DFT results

According to r²SCAN+rVV10, Mn2Ge (P63/mmc) (-0.5% isotropic strain within the (0001) plane) has a volume of 13 Å³/atom.
At the HSE level, SrAg2PbCl6 (R-3) shows a volume of 30 Å³/atom.
At the r²SCAN+D3(BJ) level, Hf2WPt (Fm-3m) shows a volume of 18 Å³/atom.
According to vdW-DF-C09, Sc3CuO (Pm-3m) has a volume of 16 Å³/atom.
According to HSE06+D3, methane (CH4) (I-43m) (remark: doubtful: two programs disagree under rVV10) has a volume of 9 Å³/atom.
According to PET-OMat-S (machine-learned potential), GaAl3N4 (P3m1) (P = 10 GPa) has a volume of 10 Å³/atom.
According to HSE12+SOC, Hf2ZrN2 (C2/m) has a volume of 14 Å³/atom.
According to HSE12s, LiTaPtCd (F-43m) has a volume of 16 Å³/atom.
Measurements on Gd2Si2O7 (P-1) at ambient pressure find a volume of 12.29 Å³/atom (diffraction). At the GGA-PBEsol level, gadolinium disilicate (Gd2Si2O7) (C2/m) (P = 5 GPa) shows a volume of 13 Å³/atom.
At the r²SCAN+D3(BJ) level, Mg2Ga2Se3Te2 (P-3m1) shows a volume of 26 Å³/atom.
According to MS-PBEl, Y4C2SbAs (P-6m2) has a volume of 21 Å³/atom.
According to rMS-RPBEl, NbAuAl2 (P4/mmm) (+1% isotropic strain within the (100) plane) has a volume of 16 Å³/atom.
At the GGA-PBEsol level, BaGa (R-3m) (uniaxial strain ε = +3% along [11-20]) shows a volume of 38 Å³/atom.
Experimentally, unstrained Ba2LaNbO6 (C2/m) has a volume of 16.10 Å³/atom (diffraction). At the PET-OMAD-S (machine-learned potential) level, Ba2LaNbO6 (I4/m) (uniaxial strain ε = +1.6% along [100]) shows a volume of 16 Å³/atom.
According to PET-OMAD-S (machine-learned potential), Ge4P5N3 (R3) has a volume of 14 Å³/atom.
According to PET-OMAD-S (machine-learned potential), SrSnSe2 (R-3m) has a volume of 28 Å³/atom.